Simulation summary

Within PBE, ordered SnSe0.75S0.25 in Pm-3m, cubic is found to have a GH of 28.74 GPa, a polycrystalline Young's modulus (Hill) of 72.68 GPa, a single-crystal elastic constant C11 of 124.4 GPa, a single-crystal elastic constant C12 of 14.89 GPa, a single-crystal elastic constant C44 of 18.10 GPa and a Poisson's ratio from the Hill-averaged bulk and shear moduli of 0.264.
Within PBE+D3(BJ), zinc-blende CdTe in F-43m is found to have a GH of 12.40 GPa, a polycrystalline Young's modulus (Hill) of 33.67 GPa, a single-crystal elastic constant C11 of 49.42 GPa, a single-crystal elastic constant C12 of 34.68 GPa and a single-crystal elastic constant C44 of 17.56 GPa. In experiments on it, the shear modulus is 14.2 GPa, the Young's modulus is 36.52 GPa (cubic), the C11 is 53.3 GPa (zinc blende), the C12 is 36.5 GPa (cubic, single crystal, 300 K, ultrasonic or resonance frequency) and the C44 is 20.95 GPa (zincblende, 77 K).
Na3Cl2Br in Immm, orthorhombic was studied in PET-OMat-S+D3(BJ) (machine-learned potential), where its GH equals 16.06 GPa and its polycrystalline Young's modulus (Hill) equals 40.07 GPa.
In2Ga3AlP6 in P3m1, trigonal was studied in GFN1-xTB (tight binding), where its GH equals 32.82 GPa, its polycrystalline Young's modulus (Hill) equals 85.27 GPa, its single-crystal elastic constant C11 equals 115.5 GPa, its single-crystal elastic constant C12 equals 49.31 GPa, its single-crystal elastic constant C13 equals 40.09 GPa and its single-crystal elastic constant C33 equals 148.9 GPa.
inverse perovskite LiSrH3 in Pm-3m was studied in LAK, where its GH equals 48.81 GPa, its polycrystalline Young's modulus (Hill) equals 107.8 GPa, its single-crystal elastic constant C11 equals 112.0 GPa, its single-crystal elastic constant C12 equals 12.17 GPa and its single-crystal elastic constant C44 equals 48.09 GPa.
Within PET-MAD-S 1.6 (machine-learned potential), cubic PbTiO3 in Pm-3m, cubic is found to have a GH of 96.76 GPa, a polycrystalline Young's modulus (Hill) of 245.3 GPa, a single-crystal elastic constant C11 of 294.5 GPa, a single-crystal elastic constant C12 of 116.7 GPa and a single-crystal elastic constant C44 of 102.4 GPa. Measurements on it find a C11 of 234 GPa (cubic paraelectric, 783 K) and a C44 of 62 GPa (cubic paraelectric, 783 K). Measurements on PbTiO3 (P4mm) find a Young's modulus of 81 GPa (298 K).
Ag2GeO3 in Cmc21, orthorhombic was studied in SevenNet-l3i5 (machine-learned potential), where its GH equals 17.00 GPa and its polycrystalline Young's modulus (Hill) equals 46.31 GPa.
Within PBEsol, Li2NiHfS4 in P2/m, monoclinic is found to have a GH of 32.51 GPa and a polycrystalline Young's modulus (Hill) of 81.77 GPa.
Within MACE-MPA-0 (machine-learned potential), ordered Pd2Ge0.5Si0.5 in C2/m, monoclinic is found to have a GH of 38.03 GPa, a polycrystalline Young's modulus (Hill) of 104.6 GPa, a Poisson's ratio from the Hill-averaged bulk and shear moduli of 0.375, a vL (polycrystal) of 4.451 km/s, a S-wave velocity of the polycrystalline material of 1.989 km/s and a θD from elastic constants of 270.0 K.
Na2CdGe in F-43m was studied in PET-MAD-S 1.6 (machine-learned potential), where its GH equals 17.88 GPa, its polycrystalline Young's modulus (Hill) equals 45.36 GPa, its single-crystal elastic constant C11 equals 47.94 GPa, its single-crystal elastic constant C12 equals 24.99 GPa, its single-crystal elastic constant C44 equals 24.08 GPa and its Poisson's ratio from the Hill-averaged bulk and shear moduli equals 0.268.
Fe6CoPd in Amm2, orthorhombic was studied in PET-OMat-S (machine-learned potential), where its GH equals 71.43 GPa, its polycrystalline Young's modulus (Hill) equals 188.2 GPa, its Poisson's ratio from the Hill-averaged bulk and shear moduli equals 0.317, its vL (polycrystal) equals 5.609 km/s, its S-wave velocity of the polycrystalline material equals 2.903 km/s and its θD from elastic constants equals 419.6 K.
Within SevenNet-l3i5 (machine-learned potential), Cd2ZnSSe2 in I-4m2, tetragonal is found to have a GH of 16.61 GPa, a polycrystalline Young's modulus (Hill) of 44.92 GPa, a single-crystal elastic constant C11 of 77.10 GPa, a single-crystal elastic constant C12 of 28.95 GPa, a single-crystal elastic constant C13 of 44.39 GPa and a single-crystal elastic constant C33 of 66.76 GPa.
Within MACE-MPA-0+D3(BJ) (machine-learned potential), ordered Ga0.4In0.2Al0.4N in R3m, rhombohedral is found to have a GH of 133.8 GPa, a polycrystalline Young's modulus (Hill) of 335.2 GPa, a single-crystal elastic constant C11 of 425.7 GPa, a single-crystal elastic constant C12 of 145.4 GPa, a single-crystal elastic constant C13 of 101.7 GPa and a single-crystal elastic constant C33 of 480.1 GPa.
Within MACE-MPA-0 (machine-learned potential), ZnFeCr4S8 in F-43m, cubic (remark: not the ground state) is found to have a GH of 32.42 GPa, a polycrystalline Young's modulus (Hill) of 83.84 GPa, a single-crystal elastic constant C11 of 99.62 GPa, a single-crystal elastic constant C12 of 51.55 GPa, a single-crystal elastic constant C44 of 39.61 GPa and a Poisson's ratio from the Hill-averaged bulk and shear moduli of 0.293.
Within PET-OMAD-S (machine-learned potential), La2Pd2ZnSn in Pc, monoclinic is found to have a GH of 19.41 GPa and a polycrystalline Young's modulus (Hill) of 53.13 GPa.
MgCuO2 in Amm2, orthorhombic was studied in MACE-MPA-0 (machine-learned potential), where its GH equals 64.52 GPa and its polycrystalline Young's modulus (Hill) equals 171.1 GPa.
Within PET-OMat-S (machine-learned potential), VZrRuN3 in P-6, hexagonal is found to have a GH of 73.36 GPa, a polycrystalline Young's modulus (Hill) of 199.3 GPa, a single-crystal elastic constant C11 of 306.3 GPa, a single-crystal elastic constant C12 of 194.2 GPa, a single-crystal elastic constant C13 of 169.6 GPa and a single-crystal elastic constant C33 of 447.1 GPa.
ordered Si0.5Ge0.5 in P-3m1, trigonal was studied in GFN1-xTB (tight binding), where its GH equals 37.54 GPa, its polycrystalline Young's modulus (Hill) equals 97.07 GPa, its single-crystal elastic constant C11 equals 135.8 GPa, its single-crystal elastic constant C12 equals 56.70 GPa, its single-crystal elastic constant C13 equals 41.45 GPa and its single-crystal elastic constant C33 equals 152.4 GPa.
Within MEAM (force field), LiMg2 in P63/mmc, hexagonal is found to have a GH of 9.49 GPa, a polycrystalline Young's modulus (Hill) of 25.28 GPa and a ΔE relative to P-3m1 of -6.27 meV/atom.
RuTeSe in Pmn21, orthorhombic was studied in MACE-MPA-0 (machine-learned potential), where its GH equals 68.53 GPa, its polycrystalline Young's modulus (Hill) equals 176.1 GPa, its Poisson's ratio from the Hill-averaged bulk and shear moduli equals 0.285, its vL (polycrystal) equals 5.319 km/s, its S-wave velocity of the polycrystalline material equals 2.917 km/s and its θD from elastic constants equals 350.1 K.
Within SevenNet-l3i5 (machine-learned potential), HfMo2N3 in P-6m2, hexagonal is found to have a GH of 100.8 GPa, a polycrystalline Young's modulus (Hill) of 271.6 GPa and an E − E(P-3m1 ordering) of -8.966 meV/atom.
6H-SiC in P63mc, hexagonal was studied in GFN1-xTB (tight binding), where its GH equals 135.7 GPa, its polycrystalline Young's modulus (Hill) equals 333.2 GPa, its single-crystal elastic constant C11 equals 399.1 GPa, its single-crystal elastic constant C12 equals 125.5 GPa, its single-crystal elastic constant C13 equals 84.57 GPa and its single-crystal elastic constant C33 equals 450.3 GPa. When it is measured, the shear modulus is 194 GPa (6H, ceramic, representative of fully dense polycrystal), the Young's modulus is 450 GPa (6H, approximate value), the C11 is 501 GPa (6H, 300 K), the C12 is 95 GPa (6H, single crystal), the C13 is 52 GPa (6-layer polytype, single crystal, 300 K) and the C33 is 565 GPa (6H, single crystal).
AgMo3 in P4/mmm, tetragonal was studied in EAM (force field) (remark: doubtful: it relaxed to a cell whose proportions differ from the given one's by over 8%), where its GH equals 94.08 GPa, its polycrystalline Young's modulus (Hill) equals 245.5 GPa, its single-crystal elastic constant C11 equals 349.5 GPa, its single-crystal elastic constant C12 equals 151.6 GPa, its single-crystal elastic constant C13 equals 155.3 GPa and its single-crystal elastic constant C33 equals 274.6 GPa.
Within MACE-MPA-0 (machine-learned potential), Hf2W in Fmmm, orthorhombic is found to have a GH of 36.01 GPa, a polycrystalline Young's modulus (Hill) of 99.53 GPa, a Poisson's ratio from the Hill-averaged bulk and shear moduli of 0.382, a vL (polycrystal) of 3.526 km/s, a S-wave velocity of the polycrystalline material of 1.542 km/s and a θD from elastic constants of 191.7 K.